potassium sulfocyanide (space group Pbcm)
functional: r2SCAN
volume: 20.9 Å³/atom
lab value: volume 20.93 Å³/atom (diffraction)